DFT results

Zn2Cu5Ni4Lu (#127); GGA-PBE; lattice constant a: 7.995 Å; lattice constant c: 4.949 Å
lanthanum disilicate (#11), +1% biaxial strain in the (001) plane; GGA-PBEsol (remark: doubtful: two programs disagree under PBEsol); mean electron effective mass: 0.72 m_e
bixbyite In2O3 (Ia-3); HSE06@PBE; calculated band gap: 2.50 eV; vs experiment: band gap = 2.8 eV (indirect)
RuCuAg (#156), on the lattice of AgCuAl; GGA-PBEsol; resistivity times mean free path, ρλ (in the basal plane): 6.151 10⁻¹⁶ Ω m²; resistivity times mean free path, ρλ (along c): 9.269 10⁻¹⁶ Ω m²
K4ZnP2 (R-3m); HSE06@PBE; calculated band gap: 1.69 eV
ordered In0.5Ga0.5Te (#187); PBE+D3; calculated smallest direct gap: 0.183 eV
MnGe (P213); GGA-PBEsol; lattice constant a: 4.682 Å; density: 8.256 g/cm³; mean distance to the nearest neighbour: 2.386 Å; shortest distance from Ge to its first shell of neighbours: 2.386 Å; longest distance from Ge to its first shell of neighbours: 2.898 Å; vs experiment: a = 4.795 Å (B20 (FeSi type), X-ray powder diffraction)
GeBiSbSe4, two-dimensional crystal; GGA-PBEsol; ionization energy: 5.43 eV
potassium bromide (#216); GGA-PBEsol; calculated smallest direct gap: 4.374 eV; vs experiment: KBr (Fm-3m): band gap = 7.6 eV
Ni2PtZrSi4 (#6); WC (remark: doubtful: it includes the strain energy of another functional's geometry); formation energy: -0.52 eV/atom
L10 PtNi; GGA-PBEsol; volume: 12.8 Å³/atom
rock-salt barium selenide; PBE0@PBE; calculated band gap: 3.50 eV; vs experiment: band gap = 3.58 eV
CuCo3 (#139), +0.8% biaxial strain in the (110) plane; GGA-PBEsol; strain normal to the (110) plane: -0.645 %
CaFCl (P63/mmc), +1.5% uniaxial strain along [1-100]; PET-OMAD-S (machine-learned potential); energy relative to the unstrained cell: 0.769 meV/atom; uniaxial stress, positive in tension: 0.899 GPa
Ag2ClF (#123); GGA-PBE; formation energy: -0.68 eV/atom
chalcopyrite CuGaSe2 (I-42d); PET-OMAD-S (machine-learned potential); formation energy: -0.45 eV/atom; vs experiment: formation enthalpy = -316.6 kJ/mol
Cr2GaCuSe6 (#146), +1% uniaxial strain along [0001], other dimensions held; LDA; calculated band gap: 0.00 eV
RbH8InN4 (#85); GGA-PBEsol (remark: doubtful); hole mass (harmonic mean over directions): 3.140 m_e
Cu2Ir (#139); GGA-PBE; lowest optical phonon at the zone centre (negative if imaginary): 120.0 cm⁻¹
ScBN2 (#156), on the lattice of InBN2; GGA-PBEsol; calculated smallest direct gap: 1.688 eV
diphosphorus triselenide (#14), +2.4% uniaxial strain along [100], other dimensions held; revPBE+D3(BJ); calculated smallest direct gap: 0.958 eV
tetragonal lead titanate, at 4 GPa; GGA-PBE; volume: 12.7 Å³/atom; vs experiment: PbTiO3 (P4mm) at ambient pressure: volume = 12.67 Å³/atom (158 K, diffraction)
Mn2As3O10 (P21/m); r²SCAN; net magnetic moment: 0.60 μB/atom
ordered GaP0.5As0.5 (#115), +1% biaxial strain in the (100) plane; GFN1-xTB (tight binding); energy relative to the unstrained cell: 1.714 meV/atom; mean in-plane stress, positive in tension: 1.211 GPa